1. Au1 Eu1 In4 (space group Cmcm, orthorhombic): PBE+U volume 26.2 Å³ per atom [experiment: volume = 24.70 Å³/atom (296 K, diffraction)]
2. O6 Sr2 Ti1 Zr1 (space group P4/mmm, tetragonal), P = 5 GPa: rigid-ion Morse (force field) volume 12.9 Å³ per atom
3. boron monophosphide (BP) (space group P63/mmc, hexagonal): rev-vdW-DF2 volume 15.8 Å³ per atom [experiment: BP (F-43m): volume = 11.68 Å³/atom (diffraction)]
4. Ga1 In3 N4 (space group P-43m, cubic): GGA-PBEsol volume 14.4 Å³ per atom
5. lithium calcium hexafluoroaluminate (LiCaAlF6) (space group P-31c, trigonal): GGA-PBE volume 12.1 Å³ per atom [experiment: volume = 11.63 Å³/atom (diffraction)]
6. As1 Ga2 Sb1 (space group Pmc21, orthorhombic), under uniaxial strain of -1% in the [100] direction: SevenNet-0+D3(BJ) (machine-learned potential) volume 25.5 Å³ per atom
7. Hf3 Si3 W2 (space group P63/mcm, hexagonal): MACE-MPA-0 (machine-learned potential) volume 16.4 Å³ per atom
8. rock salt tin(II) selenide: GGA-PBE volume 27.7 Å³ per atom [experiment: volume = 27.27 Å³/atom (diffraction)]
9. Mo4 S2 Se3 Te3 (space group P3m1, trigonal): LDA volume 20.7 Å³ per atom
10. C2 N1 Zr3 (space group P6322, hexagonal): PET-OMat-S (machine-learned potential) volume 12.8 Å³ per atom
11. LuTaO4 (space group P21/c): GGA-PBE volume 12.6 Å³ per atom [experiment: LuTaO4 (P2/c): volume = 11.92 Å³/atom (diffraction)]
12. Na1 O1 Rb1 (space group P4/nmm, tetragonal): GGA-PBEsol volume 22.4 Å³ per atom